Y3Zn (space group P4/mmm, tetragonal), Cu substitutional on Zn, 1 in 8 by r2SCAN meta-GGA → density of states within about 0.4 eV of the Fermi level 1.214 states/eV per atom
Ra2PbTeO6(110) surface (space group Fm-3m, cubic), 6.2 Å film by HISS (remark: doubtful: it includes the strain energy of another functional's geometry) → surface energy 0.5 J/m²
Heusler LiNi2Ge by rev-vdW-DF2 → density of states within about 0.4 eV of the Fermi level 0.581 states/eV per atom
HfTiIr4Zn2 (space group P4/mmm, tetragonal), neutral Zn vacancy (site 1 of 2), 32-atom cell by r2SCAN meta-GGA → density of states within about 0.4 eV of the Fermi level 0.237 states/eV per atom
PbGeSn2Se3Te (space group Amm2, orthorhombic) by r²SCAN+rVV10 → hole mass (harmonic mean over directions) 0.213 m_e
B2 nickel monoaluminide, Ta substitutional on Ni, 1 in 16 by DFT (PBEsol) → substitution energy 2.8 eV
SnGe3(010) surface (space group Pmm2, orthorhombic), 13.7 Å film, hydrogen-capped by DFT (PBEsol) → calculated band gap 0.0 eV
Cu5SnAs (space group P4/mmm, tetragonal), P substitutional on As, 1 in 4 by HSE06 hybrid DFT → substitution energy -0.3 eV
Ta2NbVN4(11-20) surface (space group P-6m2, hexagonal), 7.2 Å film by r²SCAN+rVV10 (remark: doubtful) → largest spin moment on one atom 1.206 μB
Hf2ZrSnS8 (space group C2/m), sheet, 1 layer by HSE12 → calculated smallest direct gap 2.472 eV, hole mass (harmonic mean over directions) 0.394 m_e
BaCuAgO2 (space group C2/c, monoclinic) by r2SCAN meta-GGA → hole mass (harmonic mean over directions) 0.955 m_e, median energy of the optical transitions 5.449 eV, energy of mixing from BaCu2O2 and BaAg2O2 in the I41/amd structure -10.36 meV/atom
HfGe2 (space group Cmcm), neutral Hf vacancy, 30-atom cell by rev-vdW-DF2 → density of states within about 0.4 eV of the Fermi level 0.274 states/eV per atom
Zr3Pt2AuAl3(10-10) surface (space group P-62m, hexagonal), 5.9 Å film by DFT-LDA → work function 3.4 eV
YRuZn2(100) surface (space group I4/mmm, tetragonal), 8.0 Å film by r2SCAN meta-GGA → mean distance to the nearest neighbour 2.666 Å, distance between the film's outermost nuclei 6.856 Å, shortest distance between two atoms 2.544 Å
CsLa2CuSe4 (space group Cmcm, orthorhombic) by vdW-DF2 → calculated widest gap near the Fermi level 1.107 eV, calculated gap between filled and empty levels 1.107 eV
BaReF6(11-20) surface (space group R-3m, rhombohedral), 7.5 Å film by HSE06 hybrid DFT → calculated band gap 4.0 eV
Pd4Au5(110) surface (space group I4/mmm, tetragonal), 12.0 Å film by r²SCAN+D3(BJ)-ATM → surface energy 1.6 J/m²
brownmillerite Sr2MnGaO5 by r2SCAN meta-GGA → density of states within about 0.4 eV of the Fermi level 0.066 states/eV per atom, spin polarisation near the Fermi level 99.98 %, largest spin moment on one atom 3.475 μB; vs observed: ordered moment = 3.16 μB (for Mn, neutron powder diffraction)
La2Pt3NiIn2 (space group P3m1), neutral Ni-on-Pt antisite (next to 3 In, 4 La, 1 Ni and 3 Pt), 32-atom cell by r2SCAN meta-GGA → mean outward shift of the defect site's first shell of neighbours -0.019 Å, largest shift of a host atom 0.043 Å
KAuCl2 (space group P63/mmc, hexagonal), I substitutional on Cl, 1 in 16 by r2SCAN meta-GGA → lattice constant a 4.903 Å, lattice constant c 14.75 Å, mean distance from the doped site to its nearest neighbour 2.513 Å, change in volume per atom 2.341 %
Ni5Al3(100) surface (space group Pbam, orthorhombic), 7.4 Å film by r2SCAN meta-GGA → mean distance to the nearest neighbour 2.369 Å, distance between the film's outermost nuclei 6.468 Å, shortest distance between two atoms 2.345 Å
CsK2CdF5 (space group Immm, orthorhombic) by r2SCAN meta-GGA → volume 19 Å³ per atom
TaSn2PtSe8 (space group Pm, monoclinic), isolated sheet, 1 layer by rVV10 → cleavage energy 0.4 J/m²
K4Pd2Te3Se (space group Cm, monoclinic) by r2SCAN meta-GGA (remark: doubtful) → hole mass (harmonic mean over directions) 1.723 m_e